{"compound": "MnPt3Se8", "space_group": "C2/m", "method": "hybrid DFT (HSE06)", "calculated E_gap [eV]": 0.00}
{"compound": "Ag8SbP2", "space_group": "C2/m", "system": "fixed Pd8SbP2 cell", "method": "hybrid DFT (HSE06)", "calculated E_gap [eV]": 0.00}
{"compound": "C6F4I2", "space_group": "P21/c", "system": "+1% biaxial strain in the (001) plane", "method": "DD-r2SCANH", "calculated E_gap [eV]": 5.61}
{"compound": "ScNbO4", "space_group": "Cmmm", "system": "+1.6% uniaxial strain along [100]", "method": "DFT-LDA", "calculated E_gap [eV]": 2.04, "measured": "unstrained ScNbO4 (monoclinic wolframite-type, P2/c): band gap 4.8 eV (powder, UV-vis diffuse reflectance)"}